Simulation summary

Sc2SSe2 (space group Immm, No. 71)
functional: RPA@r2SCAN
formation energy per atom: -2.0 eV atom⁻¹

CH2N4 (space group P1, No. 1)
functional: HSE12s
computed band-gap energy: 6.6 eV

SbAlPAs (space group Cm, No. 8)
functional: SCAN
computed band-gap energy: 0.0 eV

Ru2Co5Ni (space group I4/mmm, No. 139)
functional: HSE06 hybrid DFT
remark: doubtful: the cell isn't fully relaxed
mean atomic volume: 13 Å³ per atom

AlB4N5 (space group I-4m2, No. 119), -1.5% biaxial strain parallel to (100), zero out-of-plane strain
functional: HSE06 hybrid DFT
mean nearest-neighbour distance: 1.587 angstrom
shortest center-to-vertex distance in the N coordination polyhedron: 1.560 angstrom
distance from N to its farthest first-shell neighbor: 1.583 angstrom

NiCuPt (space group Imma, No. 74), under 4.5 GPa
functional: DFT-LDA
density of states within about 0.2 eV of the Fermi energy: 1.353 states/eV per atom
spin polarization ratio near the Fermi energy: -40.60 %
max. atomic spin moment ms: 0.371 μB

Rb2Au2SeS5 (space group C2, No. 5)
functional: DFT (PBEsol)
computed band-gap energy: 1.5 eV

TaV3Ir2Co4 (space group Pmn2_1, No. 31)
functional: DFT (PBEsol)
density of states within about 0.4 eV of the Fermi energy: 0.966 states/eV per atom

LaGaN2 (space group P3_121, No. 152)
functional: MACE-MPA-0 (machine-learned potential)
remark: without LO-TO splitting
maximum zone-center phonon frequency (no LO-TO splitting): 629 cm-1

MnFe2Sn3 (space group Cmmm, No. 65)
functional: DFT (PBEsol)
mean atomic volume: 17 Å³ per atom

Sc2InSbO6 (space group R3)
functional: DFT (PBEsol)
Debye characteristic temperature from elastic data: 467.9 K

SrMg2Nb2O8 (space group R3m, No. 160)
functional: r2SCAN-L
formation energy per atom: -2.7 eV atom⁻¹

α-V3S
functional: PET-OMAD-S (machine-learned potential)
mean atomic volume: 12 Å³ per atom
experimental value: volume 12.86 Å³/atom (diffraction)

CdGaPTe (space group R3m)
functional: PET-OMAD-S (machine-learned potential)
formation energy per atom: -0.2 eV atom⁻¹

CrMnGe (space group P6_3/mmc, No. 194)
functional: PBEsol+SOC
density of states within about 0.2 eV of the Fermi energy: 1.316 states/eV per atom
max. atomic spin moment ms: 1.077 μB
maximum on-site orbital magnetic moment (absolute value): 0.024 μB

Cd6Rh2Pt (space group P-3m1)
functional: DFT (PBEsol)
computed band-gap energy: 0.0 eV

MgHg5SeTe5 (space group P3m1, No. 156)
functional: r2SCAN meta-GGA
mean atomic volume: 34 Å³ per atom

CuAgSb2Se4 (space group Pmn2_1, No. 31)
functional: PBEsol+U
computed smallest valence-to-conduction band gap at the same k-point: 0.749 eV

Ba2FeZnN (space group P4/mmm, No. 123)
functional: HSE06 hybrid DFT
remark: not the ground state; doubtful
density of states within about 0.2 eV of the Fermi energy: 0.589 states/eV per atom
G_Hill: 29.52 GPa
E_VRH: 75.54 GPa
elastic stiffness constant C11: 100.7 GPa
elastic stiffness constant C12: 14.63 GPa
elastic stiffness constant C13: 19.57 GPa

ScCuSe2 (space group R-3m, No. 166)
functional: GLLB-SC
remark: doubtful
electron effective mass: 0.75 m₀

Co3Zn2Ge (space group P-3m1, No. 164)
functional: optPBE-vdW
formation energy per atom: -0.1 eV atom⁻¹

H6InGaN2F6 (space group Cm, No. 8), (001) biaxial strain, ε = -1%
functional: r2SCAN meta-GGA
elastic strain energy: 0.748 meV/atom
mean in-plane stress σ∥ (positive = tensile): -0.696 GPa

ZrW2MoSe3S5 (space group Pm), +1% uniaxial strain along [100]
functional: GFN1-xTB (tight binding)
remark: doubtful: it relaxed to a cell whose proportions differ from the given one's by over 8%
computed smallest valence-to-conduction band gap at the same k-point: 0.112 eV

WCo2Zn (space group P4/mmm, No. 123), (001) biaxial strain, ε = -2.4%
functional: HISS+SOC
computed band-gap energy: 0.0 eV